We ran SevenNet-0 (machine-learned potential) on Al4 Cu1 Mn1 in I422, no. 97 and found that its stiffness matrix element C44 is 20.23 GPa. We ran optB88-vdW on I1 Pb1 Sb1 Sr1 in R3m, no. 160 and found that its CBM effective mass is 0.28 m0. We ran vdW-DF-C09 on Hf1 O6 Sn1 Sr2 in P4/mmm, no. 123 (remark: doubtful: it includes the strain energy of another functional's geometry) and found that its enthalpy of formation is -3.04 eV/atom. When ordered Sn0.5Ge1.5SiN4 in Imm2, no. 44 ((001) in-plane biaxial strain of -2%) is calculated with DFT-PBE, the CBM effective mass is 0.32 m0. When ordered Ru2Ge0.5Si0.5 in P-6m2, no. 187 is calculated with r2SCAN+rVV10, the total magnetic moment per atom is 0.43 μ_B/atom. We ran DFT-PBEsol on Fe2Co5Ni in P4/mmm and found that its a is 2.444 Å, its unit-cell parameter c is 14.14 Å, its calculated density is 9.142 g cm⁻³, its mean nearest-neighbour distance is 2.443 Å, its minimum first-shell coordination distance d_min of Ni is 2.444 Å and its longest center-to-vertex distance in the Ni coordination polyhedron is 2.453 Å. When Ag1 As2 Cu1 S2 in Pmn21, no. 31 ((001) biaxial strain, ε∥ = +1%, ε⊥ = 0) is calculated with DFT-PBE, the mean density of states in a window of roughly ±0.4 eV centred on EF is 0.099 states/eV per atom, the strain-induced change in total energy is 1.631 meV per atom and the mean in-plane stress (negative in compression) is 1.165 GPa. When In3 Li1 O2 in R-3m, no. 166 is calculated with DFT-PBEsol, the calculated band gap Eg is 0.00 eV. We ran DFT-PBE on ReO3-type aluminum fluoride (remark: doubtful) and found that its harmonic average of the effective mass of holes over crystal directions is 2.330 m0. We ran HSE06@PBE on Cs3BrI2 in C2/m (+2% biaxial strain in the (010) plane) and found that its calculated direct band gap is 4.839 eV. We ran TASK on half-Heusler ZrCoBi and found that its harmonic average of the effective mass of holes over crystal directions is 1.136 m0. In the lab, ZnAl2O4 (Fd-3m) shows a formation enthalpy of -2071 kJ/mol, or -3.0668 eV/atom (298 K). When zinc aluminate spinel is calculated with SevenNet-0 (machine-learned potential), the enthalpy of formation is -2.66 eV/atom. When BiFe2AlO6 in R3 (-1.6% biaxial strain in the (0001) plane) is calculated with DFT-PBE, the harmonic average of the effective mass of holes over crystal directions is 1.702 m0, the max. atomic spin moment ms is 3.496 μ_B, the strain-induced change in total energy is 5.803 meV per atom and the mean in-plane stress (negative in compression) is -4.888 GPa. When LuSi2NbO8 in I-4m2 is calculated with DFT-r2SCAN (remark: doubtful: it includes the strain energy of another functional's geometry), the enthalpy of formation is -3.24 eV/atom. When ordered In0.5Ga1.5O3 in Cm, no. 8 ((001) in-plane biaxial strain of +4.5%) is calculated with PBE+D3(BJ), the strain-induced change in total energy is 37.70 meV per atom and the mean in-plane stress (negative in compression) is 10.85 GPa. When ordered Sn0.2Si0.8C in P3m1, no. 156 ((0001) in-plane biaxial strain of -1.2%) is calculated with GFN1-xTB (tight binding), the lowest q = 0 optical phonon frequency ν_opt (minus sign if imaginary) is 88.54 cm⁻¹. As measured, SiC (F-43m) has a smallest direct gap of 6.0 eV (cubic, 300 K). We ran DFT (LDA) on 3C-SiC in F-43m and found that its calculated direct band gap is 4.529 eV. In experiments on Cl2 Fe1 H4 O2 (C2/m), the volume is 12.06 Å³/atom (diffraction). We ran SevenNet-l3i5 (machine-learned potential) on Cl2 Fe1 H4 O2 in C2/m, no. 12 and found that its cell volume per atom is 13.3 Å³/atom. When Co1 Pd2 Si6 in I4/mmm, no. 139 is calculated with DFT-PBE, the stiffness matrix element C33 is 169.2 GPa and the stiffness matrix element C44 is 49.35 GPa. We ran DFT-PBEsol on Ag1 Cu1 Ni4 Sn2 in Pm, no. 6 (+1.5% [001]/[010] shear strain) and found that its mean density of states in a window of roughly ±0.2 eV centred on EF is 0.603 states/eV per atom, its strain-induced change in total energy is 0.479 meV per atom and its shear stress σs is 0.740 GPa. We ran SevenNet-0 (machine-learned potential) on In3AlO6 in R3 and found that its enthalpy of formation is -1.91 eV/atom. When ordered W0.5Mo0.5Te2 in P-6m2, no. 187 (4.5 GPa) is calculated with rev-vdW-DF2, the cell volume per atom is 23.5 Å³/atom. We ran DFT-r2SCAN on As1 Ga1 In1 N1 in P3m1, no. 156 (remark: doubtful: it includes the strain energy of another functional's geometry) and found that its enthalpy of formation is -0.06 eV/atom. When ordered PbS0.2Te0.8 in I4/mmm, no. 139 is calculated with DFT-PBE, the calculated band gap Eg is 0.50 eV. When PbZnH4 in P4/mmm is calculated with DFT-PBEsol (remark: doubtful: it relaxed to a cell whose proportions differ from the given one's by over 8%), the cell volume per atom is 10.7 Å³/atom. We ran GW (G₀W₀@PBE) on SnSiC2 in I-42d and found that its calculated direct band gap is 1.886 eV. We ran DFT-PBEsol on chromium niobate (CrNbO4) in I-4m2, no. 119 ((001) biaxial strain, ε∥ = +3%, ε⊥ = 0) and found that its mean density of states in a window of roughly ±0.2 eV centred on EF is 0.103 states/eV per atom, its degree of spin polarisation around EF is 72.80 %, its max. atomic spin moment ms is 2.383 μ_B, its strain-induced change in total energy is 29.62 meV per atom and its mean in-plane stress (negative in compression) is 12.73 GPa. We ran PET-OMAD-S (machine-learned potential) on Hf4 Mo1 Si6 Ta5 in P3, no. 143 and found that its lowest q = 0 optical phonon frequency ν_opt (minus sign if imaginary) is 60.07 cm⁻¹. Measurements on unstrained As1 Cr1 Ni1 (P-62m) find an ordered moment of 1.25 μB (powder, for Cr, neutron diffraction). We ran DFT-PBEsol on As1 Cr1 Ni1 in P-62m, no. 189 (+2.25% [11-20]/[1-100] shear strain) and found that its mean density of states in a window of roughly ±0.2 eV centred on EF is 0.555 states/eV per atom, its degree of spin polarisation around EF is 48.13 %, its max. atomic spin moment ms is 2.753 μ_B, its strain-induced change in total energy is 1.180 meV per atom and its shear stress σs is 1.369 GPa. When Ag1 Nb1 O2 S1 in Ima2, no. 46 is calculated with DFT-PBEsol, the CBM effective mass is 1.57 m0. When Ge2SSe in R-3m (at 6 GPa) is calculated with DFT-PBE, the lowest q = 0 optical phonon frequency ν_opt (minus sign if imaginary) is -50.01 cm⁻¹. When a sheet of GeSc2Se2Te2 (-1% biaxial strain in its plane) is calculated with rev-vdW-DF2, the calculated band gap Eg is 0.00 eV.